crystal, space group, case, theory, remark, result, expt.
dipotassium monosulfide (K₂S), Fm-3m, -, WC, -, V/N 32.9 Å3/atom, volume = 33.65 Å³/atom (diffraction)
SrGe₆N₈, Imm2, in the unit cell of SrSi₆N₈, PBE, -, electron effective mass m* 1.15 m0, -
PtCuSn2, P-3m1, -0.8% biaxial strain in the (0001) plane, PET-OMAD-S (machine-learned potential), -, strain energy 1.404 meV per atom; mean in-plane stress σ_∥ (positive = tensile) -1.453 GPa, -
magnesium germanium nitride (MgGeN₂), R3m, -, LDA, doubtful, hole effective mass m_h* harmonically averaged over directions 0.459 m0, -
RbY₂CuS₄, Cmcm, -, PBEsol, -, hole effective mass m_h* harmonically averaged over directions 0.640 m0; G_VRH 33.99 GPa; VRH Young's modulus 85.53 GPa, -
vacancy-ordered double perovskite cesium hexachlorotellurate(IV), Fm-3m, -1% (001) biaxial strain, PET-MAD-S 1.6+D3(BJ) (machine-learned potential), -, strain energy 0.512 meV per atom; mean in-plane stress σ_∥ (positive = tensile) -0.243 GPa, -
IrNiSi₂, Pm, -, PBE, doubtful: it includes the strain energy of another functional's geometry, E_f -0.58 eV/atom, -
cubic perovskite yttrium monoaluminate, Pm-3m, -, PBE, -, lattice parameter along the a axis 3.713 angstrom; density 5.317 g cm⁻³; mean NN distance 2.010 angstrom, "YAlO3 (perovskite, Pnma): density = 5.37 g/cm³ (single crystal)"
ordered Ga₀.₇₅Al₀.₂₅N, P-43m, -0.8% (001) biaxial strain, HSE06@PBE, -, calculated min. direct gap 3.682 eV, "Ga0.75Al0.25N (alloy, P63mc): band gap = 3.95 eV (film, 106 nm, 300 K, spectroscopic ellipsometry)"
Sc2TaNbO8, I-4, -3% biaxial strain in the (001) plane, MACE-MPA-0+D3(BJ) (machine-learned potential), -, strain energy 29.75 meV per atom; mean in-plane stress σ_∥ (positive = tensile) -15.06 GPa, -
SnMoSSe₃, P3m1, -, r²SCAN, -, density of states N(E) averaged over approximately E_F ± 0.2 eV 0.325 states/eV per atom, -
HgZnS2, P3m1, -, PBEsol, -, V/N 22.2 Å3/atom, -
rutile tin(IV) oxide, -, pressure: 8 GPa, PBE, -, electron effective mass m* 0.15 m0, "SnO2 (rutile, P42/mnm) at ambient pressure: electron mass = 0.24 m_e"
Fe₂Pt₃Co₃, P4mm, +1.6% (001) biaxial strain, PBEsol, -, out-of-plane strain ε_⊥ for the (001) orientation -2.007 %, -
LuAlO3, P63/mmc, -, r²SCAN, -, electron effective mass m* 0.38 m0, -
YScAl₂N₄, Pmm2, -2.25% (100) biaxial strain, PBE0, -, calculated min. direct gap 2.829 eV, -
GeSSe, P3m1, -, LDA, -, C44 11.96 GPa, -
ordered Ba₀.₅Sr₀.₅H₂, P4/mmm, -, PBEsol, -, hole effective mass m_h* harmonically averaged over directions 0.311 m0; G_VRH 21.06 GPa; VRH Young's modulus 52.29 GPa; C11 60.95 GPa; C12 17.25 GPa, -
ordered Sc₀.₂₅Ga₀.₂₅Al₀.₅N, Cm, -, PBEsol, -, "lowest ω_opt(Γ) (< 0 if imaginary) 171.8 1/cm; relative permittivity ε_r (electronic contribution, averaged over directions) 5.578; directionally averaged long-wavelength refractive index 2.362", -
TiZnGa₂, P4/mmm, +1.5% [001] uniaxial strain, PBE, -, density of states N(E) averaged over approximately E_F ± 0.2 eV 0.307 states/eV per atom; ⟨v_F⟩ 6.323 10⁵ m/s; strain energy 1.625 meV per atom; uniaxial tensile stress (negative in compression) 2.617 GPa, -
Sn₂SiGe₃, P3m1, -0.75% (0001) biaxial strain, PBEsol, -, V/N 25.7 Å3/atom, -
AgIn, Pm, -0.8% biaxial strain in the (001) plane, LDA, -, density of states N(E) averaged over approximately E_F ± 0.2 eV 0.297 states/eV per atom, -
yttrium orthoniobate (YNbO₄), I4₁md, -, PBE+U, -, hole effective mass m_h* harmonically averaged over directions 2.071 m0, -
NaLaHfTiO₆, F-43m, -, r²SCAN, doubtful, electron effective mass m* 0.67 m0, -
aluminium arsenide (AlAs), Pa-3, -, PBEsol, -, G_VRH 42.04 GPa; VRH Young's modulus 105.5 GPa; C11 124.6 GPa; C12 45.28 GPa; C44 43.70 GPa, "AlAs (F-43m): shear modulus = 44 GPa, Young's modulus = 116 GPa"
ordered ZnSe₀.₅Te₀.₅, R3m, "under uniaxial strain of +3% in the [0001] direction, other dimensions fixed", HSE06@PBE, -, calculated electronic band gap 1.19 eV, "unstrained ZnSe0.5Te0.5 (alloy, F-43m): band gap = 2.12 eV"
cubic lead(II) zirconate, Pm-3m, -, r²SCAN, -, V/N 14.4 Å3/atom, "PbZrO3 (Pbam): volume = 14.25 Å³/atom (300 K, diffraction)"
TiGeN₂O, Cc, shear strain of +0.75% between the [001] and [100] directions, GLLB-SC, -, hole effective mass m_h* harmonically averaged over directions 2.522 m0, -
Ti3Co3GeSi2, P-6, +1.2% uniaxial strain along [1-100], revTPSS, -, density of states N(E) averaged over approximately E_F ± 0.2 eV 0.758 states/eV per atom, -
Cu₄ScGa₃O₈, P-3m1, -, PBE, -, electron effective mass m* 0.50 m0, -
MnFeCo₃Ni₃, P-4m2, -, PBEsol, -, density of states N(E) averaged over approximately E_F ± 0.2 eV 1.137 states/eV per atom; spin polarization near E_F -19.09 %; highest spin magnetic moment among all atomic sites 2.765 μ_B, -
AlGaCuS₄, -, sheet, r²SCAN, doubtful: it includes the strain energy of another functional's geometry, E_f -0.70 eV/atom, -